Computed values

Crystal	Space group	Case	Method	Remark	Result	experimental value
Ba2UO2Br2F4	I4/mmm	gap: HSE06, wavelength: 318, thickness: 500	DFT (r2SCAN)	-	theoretical Kane energy EP of the lowest direct interband transition 0.00 eV	-
SrHg6Te	Cmcm	-	r2SCAN+rVV10	-	net magnetic moment μ 0.00 Bohr magnetons per atom	-
BaSiS3	P63/mmc	-	DFT (r2SCAN)	-	formation energy per atom -1.35 eV atom⁻¹	-
LiIn5Te8	P-42m	-	r2SCAN+rVV10	without LO-TO splitting	maximum zone-center phonon frequency (no LO-TO splitting) 338 cm-1	-
Cs3VTe2S2	Fmm2	-	r2SCAN+rVV10	-	net magnetic moment μ 0.00 Bohr magnetons per atom	-
antiperovskite Sr3BiN	-	-	hybrid DFT (HSE06)	-	theoretical bandgap energy 0.92 eV	optical gap = 0.89 eV (at an unstated temperature, by diffuse reflectance, on a powder)
RbBF4	F-43m	-	DFT (r2SCAN)	-	net magnetic moment μ 0.00 Bohr magnetons per atom	-
BaPbCl2F2	P4mm	-	r2SCAN+rVV10	-	V/N 21.4 Å^3/atom	-
CaZn4Se4S	Imm2	-	DFT (r2SCAN)	-	conduction-band effective mass 0.19 m0	-
Ti4GaAlN2	P-6m2	-	anisotropic Eliashberg theory in r2SCAN	-	Tc within anisotropic Migdal-Eliashberg theory at the r2SCAN level 0.0 K	-
Li5Ir2AlSi2	R3m	-	DFT (r2SCAN)	-	V/N 13.2 Å^3/atom	-
PbLaLuS4	Pnma	-	DD-r2SCANH with spin-orbit coupling	-	DD-r²SCANH Eg(min. direct) − Eg(fundamental) 0.12 eV	-